Simulation summary

[DFT (r2SCAN)] GeSi₂ (Imm2, #44), at 0.5 GPa (remark: without LO-TO splitting): highest-frequency Γ mode without LO–TO splitting = 490 cm^-1
[PET-OMat-S+D3(BJ) (machine-learned potential)] WMoS3Te (P3m1), -3% biaxial strain in the (0001) plane (remark: without LO-TO splitting): highest-frequency Γ mode without LO–TO splitting = 460 cm^-1
[SevenNet-l3i5 (machine-learned potential)] cubic perovskite AgMgF3 (Pm-3m): Voigt–Reuss–Hill shear modulus = 36.27 GPa, VRH Young's modulus = 93.98 GPa, c11 = 134.7 GPa, c12 = 47.67 GPa, c44 = 32.10 GPa, Hill-averaged Poisson ratio = 0.296
[rSCAN] D022 Al₃V (I4/mmm, #139): average volume per atom = 14 Å^3/atom
[LAK] LuO₇Si₂Y (C2, #5), +2% uniaxial strain along [001]: orientationally averaged effective hole mass (harmonic average) = 2.916 m0
[DFT (PBEsol)] GeOSe (P4/nmm, #129), on the lattice of ZrOSe: DOS near EF (about ±0.2 eV) = 0.455 states/eV per atom, c11 = 72.04 GPa, c12 = 80.59 GPa, c13 = 120.0 GPa, c33 = 79.83 GPa, c44 = -53.84 GPa
[DFT (LDA)] S₂SeTeZn₄ (P3m1, #156): ΔEf = -0.7 eV per atom
[AM05] AlLaO₃ (Imma, #74), +2.25% shear strain between [100] and [010]: E_strain = 2.022 meV/atom, τ = 2.938 GPa
[PBE+D3(BJ)] Cu (Fm-3m), at 5 GPa: average volume per atom = 11 Å^3/atom; vs experiment: Cu (Fm-3m) at ambient pressure: volume 11.50 Å³/atom (diffraction)
[AM05] CaIrMnP₂ (I4̄m2, #119), on the lattice of CaMnCoP2: DOS near EF (about ±0.2 eV) = 0.570 states/eV per atom
[PBE+D3(BJ)] AlAs₂In₂P (I4̄m2, #119): ΔEf = -0.3 eV per atom
[r2SCAN+rVV10] WMoS4 (P-6m2), on the lattice of WMoSe4: lowest Γ-point phonon frequency excluding acoustic modes (imaginary reported as negative) = 15.58 cm^-1
[MACE-MPA-0 (machine-learned potential)] WNbSi4 (P4/mmm): K0 = 246 GPa
[HSE06+D3(BJ)] In7As3PSb3 (P1): computed minimum direct band gap = 0.159 eV
[DFT (PBEsol)] GeMgSe₂, sheet: computed minimum direct band gap = 1.009 eV
[PET-OMat-S (machine-learned potential)] BaCr2Sb2S (P4/mmm): c44 = 11.87 GPa